Calculated properties

KAlSnO4 (I-4) by HSE06 → calculated smallest direct gap 4.894 eV
Rb2CaCd2Te4 (C2/m, No. 12), fixed Cs2CaCd2Te4 cell by DD-PBE0 → calculated smallest direct gap 2.457 eV
ordered K2Te0.5Se0.5 (P4/mmm, No. 123), fixed Rb4TeSe cell by r2SCAN+rVV10 → calculated smallest direct gap 2.163 eV
Rb2YBiTe4 (P2/m, No. 10) by evGW0@PBEsol → calculated smallest direct gap 2.425 eV
Al3PAsSb (C2221), at 3 GPa by HSE06 → calculated smallest direct gap 1.787 eV
GaAlInB2N5 (Cm, No. 8), (001)-plane biaxial strain: -2.4% by GW (G₀W₀@r2SCAN) → calculated smallest direct gap 3.336 eV
SrCa5P3At3 (Cm), at 3 GPa by DD-r2SCANH → calculated smallest direct gap 3.067 eV
ordered Mg0.25Cd0.75S (P-43m, No. 215), -2.4% (001) biaxial strain, out-of-plane dimension fixed by DD-PBE0 → calculated smallest direct gap 3.102 eV
Cs4Pt2S2TeSe (Cm, No. 8), P = 4 GPa by HSE06 → calculated smallest direct gap 2.311 eV
InGa3P3As (R3m, No. 160), (0001)-plane biaxial strain: -1% by GW (G₀W₀@HSE06) → calculated smallest direct gap 1.472 eV
LiCaCoH6 (F-43m, No. 216) by r²SCAN → calculated smallest direct gap 2.552 eV
MgCdGe2As4 (I-4, No. 82), P = 1 GPa by DD-r2SCANH → calculated smallest direct gap 1.200 eV
ordered In0.75Al0.25P (R3m, No. 160), fixed In3AlAs4 cell by PBEsol → calculated smallest direct gap 0.413 eV; vs experiment: In0.75Al0.25P (alloy, P63mc): band gap 2.05 eV (nanostructure, 300 K, cathodoluminescence)
CdPbF6 (R-3) by HSE06 → calculated smallest direct gap 3.858 eV
ordered Mg0.5Hg0.5S (R-3m, No. 166), (0001)-plane biaxial strain: +0.5% by DD-RSH-CAM → calculated smallest direct gap 3.499 eV
InSbO3 (R3m), at 6 GPa by HSE06 → calculated smallest direct gap 4.832 eV